Computed values

| Formula | Symmetry | System | Theory | Remark | Result | experimental value |
|---|---|---|---|---|---|---|
| YAlO₃ | Imma | - | r2SCAN meta-GGA | - | crystal density 5.38 g/cm^3; cohesive energy 6.86 eV per atom | YAlO3 (orthorhombic, Pnma): density 5.35 g/cm³ (single crystal, undoped) |
| Ta₃AsSe | I4mm | - | r²SCAN+rVV10 | - | crystal density 12.65 g/cm^3; cohesive energy 6.69 eV per atom; DOS at the Fermi level 0.373 per eV per atom | - |
| Nd₅Er₉Pt₆ | Cm | - | r2SCAN meta-GGA | - | V/N 27 Å3/atom | - |
| Bi5Sc3O12 | I-43m | - | HSE06 hybrid DFT | - | calculated minimum vertical gap between the valence and conduction bands 3.78 eV | - |
| GdAg₈Hg₁₅ZnB₇Se₃₂ | P1 | - | HSE06 hybrid DFT | - | calculated minimum vertical gap between the valence and conduction bands 1.14 eV | - |
| BN | R3m | start: r²SCAN | G₀W₀@r²SCAN | - | minimum direct gap from r²SCAN-based G₀W₀ 10.22 eV; smallest vertical gap minus band gap by single-shot GW on r2SCAN orbitals 2.27 eV | BN (hexagonal layered, P63/mmc): smallest direct gap 6.36 eV (film, 300 K, photocurrent excitation spectroscopy) |
| KAlAs₂S₅ | P1 | - | r2SCAN meta-GGA | - | crystal density 2.69 g/cm^3; formation energy with respect to competing phases 9 meV atom⁻¹; cohesive energy 3.54 eV per atom | - |
| Ca₅Si₄B₃₀ | Pmma | - | r2SCAN meta-GGA | - | B0 139 GPa | - |
| RbMgBi | P4/nmm | - | HSE06 hybrid DFT | - | calculated minimum vertical gap between the valence and conduction bands 0.92 eV | - |
| Sc₂RuPd | Pmma | - | r2SCAN meta-GGA | - | crystal density 7.28 g/cm^3; formation energy with respect to competing phases 30 meV atom⁻¹; cohesive energy 5.43 eV per atom; DOS at the Fermi level 0.31 per eV per atom | - |
| cubic In₂O₃ | - | - | the study of doping limits (r²SCAN, against HSE06's band edges) | - | EF − EV at the p-type doping limit 0.94 eV; CBM energy minus n-type Fermi-level pinning energy -2.18 eV | - |
| Hf₆Os₅Ag₂ | I4/mmm | - | r2SCAN meta-GGA | - | calculated bandgap energy 0.0 eV | - |
| Ti₃V₅O₁₆ | Cm | - | r²SCAN+U | - | net magnetic moment μ 0.2 μ_B/atom | - |
| K₂F(101̄1) surface | P6₃/mmc | - | r2SCAN meta-GGA | - | specific surface energy 0.0 J/m² | - |
| Cu₃In | Pm3̄m | - | r2SCAN meta-GGA | - | shear modulus 35 GPa; Young modulus 96 GPa | - |
| Mg₃ZnO₄ | Pmmm | - | r2SCAN meta-GGA | - | net magnetic moment μ 0.0 μ_B/atom | - |
| La₃RhTe₃ | I4₁32 | - | r²SCAN+rVV10 | - | crystal density 6.15 g/cm^3; formation energy with respect to competing phases 291 meV atom⁻¹; cohesive energy 5.05 eV per atom | - |
| Sr(NO₃)₂ | Pa3̄ | - | r²SCAN+rVV10 | - | net magnetic moment μ 0.0 μ_B/atom | - |
| V₂Ag₆C(0001) surface | R3̄m | - | r2SCAN meta-GGA | - | O adsorption energy (r2SCAN) 1.88 eV | - |
| AcVO3 | C2/c | - | HSE06 hybrid DFT | - | maximum local magnetic moment 1.48 μ_B; Js 0.00 T; magnetic energy difference ΔE = E_other − EFM (lowest-energy other order) -36 meV per magnetic atom | - |
| Sc₁₂Hf₁₁WN₂₄ | P3̄m1 | - | r2SCAN meta-GGA | - | net magnetic moment μ 0.0 μ_B/atom | - |
| LiAgF₄(110) surface | I4/mcm | - | r2SCAN meta-GGA | perhaps lowered by a distortion | specific surface energy 0.3 J/m² | - |
| Mg₃MnO₄ | I4/mmm | - | r²SCAN+U | - | calculated minimum vertical gap between the valence and conduction bands 3.12 eV | - |
| MgMnO₃ | C2/m | - | HSE06 hybrid DFT | - | maximum local magnetic moment 2.58 μ_B; Js 0.00 T; magnetic energy difference ΔE = E_other − EFM (lowest-energy other order) -1 meV per magnetic atom | MgMnO3 (R-3): ordered moment 2.527 μB (for Mn, 3 K, powder neutron diffraction) |